DFT results

Al$_{2}$InB$_{2}$N$_{5}$ in Imm2, uniaxially strained by +3% along [001] by HSE → unit cell dimension a 2.882 Å, length of lattice vector b 14.25 Å, c 4.497 Å, density 4.684 g/cc, mean nearest-neighbour (NN) spacing 1.720 Å, minimum first-shell distance around N 1.565 Å
Al$_{6}$Ga$_{2}$Fe in P-62m by r²SCAN → N(E) within ~0.2 eV of E$_{F}$ 0.257 states/eV per atom, spin polarisation near the Fermi level 10.71 %, maximum atom-resolved spin moment 0.745 μB
VZn3 in Pm-3m by HSEsol → calculated electronic band gap 0.00 eV
K$_{3}$P in P6$_{3}$/mmc by PET-OMAD-S (machine-learned potential) → G$_{H}$ 6.50 GPa, modulus of elasticity (Hill average) 16.91 GPa, elastic modulus C$_{11}$ 24.03 GPa, elastic modulus C$_{12}$ 13.33 GPa, elastic modulus C$_{13}$ 4.99 GPa, elastic modulus C$_{33}$ 33.02 GPa
AuAgCl$_{4}$ in C2/c, under biaxial strain of -1% in the (001) plane by SOGGA11-X → calculated lowest direct bandgap 3.776 eV
SrSi2-type BaSi$_{2}$, +2.4% equibiaxial strain in (001), other strain components zero by r²SCAN (remark: without LO-TO splitting) → highest phonon wavenumber at q = 0 (without LO–TO splitting) 324 1/cm [measured: BaSi2 (orthorhombic, Pnma): highest zone-centre phonon 486 cm⁻¹ (film, Raman microscopy)]
Al$_{3}$Rh$_{2}$Ta in P4mm by MACE-MPA-0 (machine-learned potential) → G$_{H}$ 59.72 GPa, modulus of elasticity (Hill average) 161.1 GPa, elastic modulus C$_{11}$ 209.6 GPa, elastic modulus C$_{12}$ 176.4 GPa, elastic modulus C$_{13}$ 148.1 GPa, elastic modulus C$_{33}$ 239.1 GPa
MgLaCu2P2 in P-3m1 by GGA-PBEsol → formation energy from the elements -0.76 eV per atom
Al$_{3}$InSb$_{3}$As in P3m1 by DFT-LDA (remark: doubtful: it includes the strain energy of another functional's geometry) → formation energy from the elements -0.15 eV per atom
ordered ZnS$_{0.2}$Se$_{0.8}$ in R3m, under biaxial strain of -2.4% in the (11-20) plane by r²SCAN → ΔE vs. the undeformed cell 10.32 meV/atom, mean in-plane stress (negative in compression) -3.155 GPa
BNbO4 in F-43m by r²SCAN → lowest optical-branch frequency at the BZ center (negative for an imaginary mode) -30.43 1/cm, mean high-frequency relative permittivity 2.697, orientationally averaged refractive index in the long-wavelength limit 1.642, birefringence n$_{∥}$ − n$_{⊥}$ relative to the optic axis 0.000
BaCa2P2 in P-3m1, +3% uniaxial strain along [11-20] by MACE-MPA-0 (machine-learned potential) → ΔE vs. the undeformed cell 4.199 meV/atom, σ (uniaxial, tension positive) 1.479 GPa
ZrHf$_{2}$S$_{4}$Se$_{2}$ in P3m1 by SevenNet-l3i5+D3(BJ) (machine-learned potential) → formation energy from the elements -1.56 eV per atom
monoclinic Zn3SSeTe in Cm, #8 by HSE → formation energy from the elements -0.79 eV per atom
Ca$_{3}$STe$_{2}$ in I4/mmm by SCAN+rVV10 → calculated lowest direct bandgap 2.110 eV
Zn$_{2}$CaSrCl$_{8}$ in I-4, under +3.6% shear between [001] and [110] by GGA-PBEsol → lowest optical-branch frequency at the BZ center (negative for an imaginary mode) 59.06 1/cm, mean high-frequency relative permittivity 3.380, orientationally averaged refractive index in the long-wavelength limit 1.839
CuCa$_{2}$SrN in P4/mmm by PET-OMAD-S (machine-learned potential) → volume 23.4 Å³ per atom
MgLiKTe$_{2}$ in P3m1 by vdW-DF3-opt2 → lowest optical-branch frequency at the BZ center (negative for an imaginary mode) 57.20 1/cm
Tl$_{2}$BaS$_{4}$ in Cccm by r²SCAN → m$_{e}$* 0.50 m_0
tetragonal HfO$_{2}$, under +1.8% shear between [001] and [110] by PET-MAD-S 1.6 (machine-learned potential) → lowest optical-branch frequency at the BZ center (negative for an imaginary mode) 56.27 1/cm
NiCaGeSi$_{2}$ in I4mm by GGA-PBEsol → electron-phonon resistivity at 300 K 20.6 uOhm cm
Ag2TeI4 in I4/m, +1.6% biaxial strain in the (100) plane, other dimensions held by HSE → lowest optical-branch frequency at the BZ center (negative for an imaginary mode) 29.89 1/cm
Hf$_{3}$ScN$_{4}$ in Cmmm, in the ScTi$_{3}$N$_{4}$ lattice by GGA-PBEsol → N(E) within ~0.2 eV of E$_{F}$ 0.229 states/eV per atom
Ca$_{3}$S$_{2}$Te in P-3m1, under biaxial strain of -0.75% in the (0001) plane by PET-OMat-S (machine-learned potential) → volume 26.0 Å³ per atom